Formula, Space group, System, expt., Theory, net magnetic moment μ [Bohr magnetons per atom]
ZrNi₂Cd₃, P6/mmm, on the lattice of ZrNi2Zn3, -, SCAN, 0.00
IrCo₅Ag₂, Amm2, "+1% uniaxial strain along [001], other dimensions held", -, HSE06, 1.43
LiGaMn₂O₆, R3, spins alternating (0001) planes, -, GGA-PBEsol, 0.00
zircon-type LuCrO₄, -, spins ferromagnetic, -, r²SCAN, 0.17
Rb₃CrO₈, I4̄2m, -, -, RS-DDH, 0.08
PtPd₃Ni₄, I4/mmm, +3% biaxial strain in the (001) plane, -, TM, 0.55
Mn₂Co₃NiAu₂N, Fmm2, -2.25% biaxial strain in the (001) plane, -, LDA, 1.08
Mn₄C₂PSe, P6̄m2, -, -, r²SCAN, 1.31
Co3AgAu3, I4mm, -, -, r²SCAN, 0.81
K3CeAs2S8, P21/c, on the lattice of K3CeP2S8, -, HSEsol, 0.07
Gd₂C, R3̄m, -1% uniaxial strain along [0001], "unstrained Gd2C (anti-CdCl2-type layered rhombohedral, R-3m): saturation moment per atom 5.2 μB (single crystal, 2 K, vibrating sample magnetometry)", PBEsol+SOC, 5.07
Fe₆CoPt₂Ni, P4mm, at 7.5 GPa, -, TM, 1.98
NdMgPO, R3̄m, "+1.6% biaxial strain in the (11-20) plane, other dimensions held", -, HSE06, 0.75
MgVF6, C2/m, +2% biaxial strain in the (100) plane, -, r²SCAN, 0.12
NaNdSe2, R-3m, -, -, r²SCAN, 0.75
HfCrNi6, Pmm2, -, -, r²SCAN, 0.00